Calculations on MnCrNbO$_6$ (#102) (double counting: following, bands: r2scan, kelvin: 600, wavelength: 633) with r2SCAN+DMFT at 600 K with no U on the anions, paramagnetic, at long wavelengths yield a n(ω→0) from DMFT of 2.56. Experimentally, TaO (Fm-3m) has a volume of 10.50 Å³/atom (diffraction). Calculations on TaO (tantalum monoxide) (#221) with DFT (r2SCAN) yield an average volume per atom of 12.4 Å^3/atom. Calculations on CuSi$_4$O$_8$N$_2$Cl (#11) with r2SCAN+rVV10 yield an average volume per atom of 15.2 Å^3/atom. Calculations on HfTe$_5$ (hafnium pentatelluride) (#11) with HSE06 with spin-orbit coupling yield an energy gap E$_g$ from HSE06 with spin-orbit interaction of 0.00 eV and a HSE06 topological band gap of 0.00 eV.